DFT results

When CdSnZn2Te4 (C2/m) is calculated with MACE-MPA-0 (machine-learned potential), the lowest optical phonon at the zone centre (negative if imaginary) is 26.84 cm⁻¹.

When TaNiGa intermetallic (#216) is calculated with SevenNet-l3i5 (machine-learned potential), the formation energy is -0.26 eV/atom.

When zinc-blende NbN (F-43m) (at 1.5 GPa) is calculated with PBEsol, the volume is 13.1 Å³/atom. When NbN (Fm-3m) at ambient pressure is measured, the volume is 10.50 Å³/atom (diffraction).

When NbSn2S5Se (#156) (uniaxially strained by -0.75% along [11-20]) is calculated with r²SCAN+rVV10, the lattice constant a is 3.590 Å, the lattice constant c is 17.97 Å, the density is 4.739 g/cm³, the mean distance to the nearest neighbour is 2.547 Å, the shortest distance from S to its first shell of neighbours is 2.504 Å and the longest distance from S to its first shell of neighbours is 2.559 Å.

We ran r2SCAN on ordered Si0.5Sn0.5 (#82) and found that its transverse speed of sound in a polycrystal is 3.059 km/s and its elastic Debye temperature is 336.9 K.

When the bismuth fluoride BiF3 (#63) is calculated with r²SCAN+D3(BJ), the onset of strong absorption (10 per μm) is 5.895 eV, the reflectance at 589 nm is 9.491 %, the refractive index at 589 nm is 1.891, the extinction coefficient at 589 nm is 0.000, the refractive index at 193 nm is 3.103 and the extinction coefficient at 193 nm is 0.923. When BiF3 (cubic, Fm-3m) is measured, the refractive index is 1.74 (at 589 nm).

We ran MACE-MPA-0 (machine-learned potential) on Cr3Ga2 intermetallic (#127) (remark: not the ground state) and found that its bulk modulus is 112 GPa.

When Mg2Zn4Se4TeS (#8) is calculated with HSE06 (remark: doubtful: it includes the strain energy of another functional's geometry), the formation energy is -0.99 eV/atom.

We ran MACE-MPA-0 (machine-learned potential) on RuCo4Ir3 intermetallic (#47) and found that its volume is 12.7 Å³/atom.

We ran PET-OMat-S (machine-learned potential) on Cs2CdSbH (P21/m) (remark: without LO-TO splitting) and found that its highest zone-center phonon frequency is 1120 cm-1.

When the chromium palladium arsenide CrPd3As2 (#72) is calculated with r²SCAN+rVV10, the computed band gap is 0.00 eV.

When Zr4CuZnGa2 intermetallic (#166) is calculated with PET-OMat-S (machine-learned potential), the bulk modulus is 109 GPa.

When Ca2Pd2Zn intermetallic (#71) is calculated with HSE06, the density of states within about 0.2 eV of the Fermi level is 0.321 states/eV per atom.

We ran WC on InAl5As3P3 (#156) (uniaxial strain ∥ [11-20]: -2.25%, transverse dimensions constant) and found that its computed band gap is 0.33 eV.

When the lutetium silver molybdenum oxide LuAgMo2O8 (#164) (at 5 GPa) is calculated with N12-SX, the computed smallest direct gap is 4.529 eV. When LuAgMo2O8 (scheelite-type, I41/a) at ambient pressure is measured, the band gap is 3.08 eV.

When C6H4Te4 (#14) is calculated with TASK, the hole mass (harmonic mean over directions) is 0.861 m_e.

When HfMnCoRh intermetallic (#216) (uniaxially strained by -0.5% along [001]) is calculated with r2SCAN, the volume is 14.8 Å³/atom.

We ran PBEsol+DMFT on full-Heusler HfNi2Sn and found that its computed band gap is 0.00 eV. Experiment gives HfNi2Sn (Fm-3m) a band gap of 0 eV (Heusler, a metal, no gap).

We ran AM05 on Nb2Ru (I4/mmm) and found that its reflectance at 589 nm is 62.51 %, its refractive index at 589 nm is 4.542, its extinction coefficient at 589 nm is 4.213, its refractive index at 193 nm is 0.925 and its extinction coefficient at 193 nm is 2.947.

When RhAsS (#31) is calculated with GW (G0W0@HSE06), the computed smallest direct gap is 1.956 eV and the median energy of the optical transitions is 4.218 eV.

We ran PBEsol on Rb2TeO2F4 (I4/m) and found that its reflectance at 589 nm is 5.586 %, its refractive index at 589 nm is 1.619, its extinction coefficient at 589 nm is 0.000 and its refractive index at 193 nm is 1.519.

We ran PET-MAD-S 1.6 (machine-learned potential) on AuVO3 (R-3) (remark: without LO-TO splitting) and found that its highest zone-center phonon frequency is 786 cm-1.

When C7H6Bi2 (#4) is calculated with GW (G0W0@PBEsol), the computed band gap is 2.39 eV.

We ran HSE06 on PbPd6Bi intermetallic (#65) (Cmmm configuration) and found that its computed band gap is 0.00 eV.